gamma-TaNO, uniaxial [001] strain of -4.5% by PET-MAD-S 1.6+D3(BJ) (machine-learned potential) => volume 13 Å³ per atom [observed: unstrained TaNO (C2/m): volume 13.51 Å³/atom (diffraction)]
In<sub>3</sub>Al<sub>2</sub>P<sub>4</sub>Sb in Imm2, orthorhombic, uniaxial [100] strain of -0.8% by HSE06 => volume 25 Å³ per atom
B6SbP5 in P31m by PBEsol => volume 12 Å³ per atom
MoHf<sub>2</sub>C<sub>3</sub> in P3m1, trigonal by r²SCAN => volume 15 Å³ per atom
TaCr in Pm-3m, cubic by PET-OMAD-S (machine-learned potential) => volume 14 Å³ per atom
Ba<sub>3</sub>Sn<sub>2</sub>O<sub>7</sub> in Cmmm, orthorhombic, biaxial ε<sub>∥</sub> = +1%, (001) plane by r²SCAN => volume 16 Å³ per atom
ScAl<sub>2</sub>GaN<sub>4</sub> in Pmm2, orthorhombic by r²SCAN => volume 12 Å³ per atom
scandium fluoride in P-3m1, trigonal by PBEsol => volume 12 Å³ per atom [observed: ScF3 (Pm-3m): volume 16.15 Å³/atom (300 K, diffraction)]
CuHg<sub>2</sub>InTe<sub>4</sub> in Cm, monoclinic by mBEEF => volume 32 Å³ per atom
Y3Bi5O4 in C2 by HSE06 => volume 25 Å³ per atom
Mg<sub>3</sub>BeP<sub>2</sub>N<sub>6</sub> in P1, triclinic by LDA => volume 10 Å³ per atom
CsMgAgSe<sub>2</sub> in Cmme, orthorhombic by LDA => volume 28 Å³ per atom
Ti2PtAl3 in Cmmm by LDA => volume 15 Å³ per atom
Li5NCl2 in R-3m by r²SCAN => volume 13 Å³ per atom
GaAlN<sub>2</sub> in P-4m2, tetragonal by HSE06 => volume 11 Å³ per atom
In<sub>3</sub>Al<sub>3</sub>NP<sub>5</sub> in P3m1, trigonal, under an applied pressure of 3 GPa by GFN1-xTB (tight binding) => volume 21 Å³ per atom